First-principles data

Crystal & Symmetry & System & lab value & Functional & Remark & Volume [Å³/atom] \\
\hline
Hf$_2$YZr & Pmm2 & - & - & PET-MAD-S 1.6 (machine-learned potential) & - & 25 \\
La$_2$O$_2$Se & P$\bar{3}$m1 & - & volume = 20.44 Å³/atom (diffraction) & PET-OMat-S (machine-learned potential) & - & 21 \\
BeSTeZn & Cm & +0.8% equibiaxial strain in (001) & - & PBEsol & - & 21 \\
Hg$_3$SeTe$_2$ & P3m1 & uniaxial strain ∥ [0001]: -3.6% & - & PBEsol & - & 32 \\
HfTa2Si6 & C222 & +0.8% biaxial strain in the (010) plane & - & PET-OMat-S (machine-learned potential) & - & 15 \\
Fe & Fm-3m & - & Fe (Im-3m): volume = 11.73 Å³/atom (diffraction) & PBEsol & doubtful & 10 \\
GeSi$_2$ & P3m1 & uniaxial strain ∥ [0001]: -1% & - & PBE & - & 21 \\
Pt & Fm-3m & - & volume = 15.08 Å³/atom (diffraction) & r²SCAN & - & 15 \\
C$_2$W & P6$_3$/mmc & - & - & PBEsol & - & 9 \\
In6N5P & Cm & - & - & PET-OMat-S (machine-learned potential) & - & 18 \\
HfO$_8$Si$_2$Sn & I$\bar{4}$m2 & +2% equibiaxial strain in (110) & - & MACE-MPA-0 (machine-learned potential) & - & 11 \\
Ge$_3$PdPt$_3$Si & Pm & - & - & PET-OMat-S (machine-learned potential) & - & 16 \\
SSe$_2$Zn$_3$ & P$\bar{3}$m1 & - & - & PBEsol & - & 17 \\
Y2InGaO6 & R3 & - & - & r²SCAN & - & 13 \\
RbLaZnO3 & Imm2 & at 2 GPa & - & MACE-MPA-0 (machine-learned potential) & - & 16 \\
CuZnAlAs2 & Pmmm & - & - & MACE-MPA-0 (machine-learned potential) & - & 21 \\
FIn$_2$Sb & P$\bar{6}$m2 & pressure: 4 GPa & - & LDA & - & 21 \\
MoSTe & P-3m1 & +1.6% biaxial strain in the (0001) plane & - & LDA & - & 21 \\
ClITl$_2$ & Amm2 & uniaxial strain ∥ [100]: -1.5% & - & MACE-MPA-0 (machine-learned potential) & - & 39 \\
D022 TaAl3 & I4/mmm & - & volume = 15.75 Å³/atom (293 K, diffraction) & PET-MAD-S 1.6 (machine-learned potential) & - & 16 \\
CuAu-ordered AsGa$_2$P & - & - & - & LDA & - & 21 \\
S$_2$Se$_2$VW & P3m1 & - & - & PBE+D3(BJ) & - & 18 \\
In$_2$PdZn & Pmm2 & - & - & revPBE & - & 20 \\
Ho2O2S & P-3m1 & - & - & PBEsol & - & 16 \\
Pt2GeSi & Pmn21 & - & - & SevenNet-l3i5 (machine-learned potential) & - & 16 \\
Zr6AlSb & C2/m & +1% biaxial strain in the (001) plane & - & PBEsol & - & 21 \\
MnO$_6$Zn$_5$ & P3m1 & uniaxial strain ∥ [11$\bar{2}$0]: -1.5% & - & PET-OMat-S (machine-learned potential) & - & 13 \\
anatase O$_2$Ti & - & +1.5% equibiaxial strain in (001) & unstrained O2Ti (I41/amd): volume = 11.36 Å³/atom (diffraction) & optB88-vdW & - & 12 \\
CdHg$_2$O$_6$Zn$_3$ & Cm & - & - & LDA & - & 14 \\
Ge$_3$Sn & C2/m & - & - & LDA & - & 25 \\
Hf3TiO8 & Pm-3m & - & - & PBE+U & - & 11 \\
AlCr$_4$CuS$_8$ & F$\bar{4}$3m & pressure: 12 GPa & - & PET-OMat-S (machine-learned potential) & - & 16 \\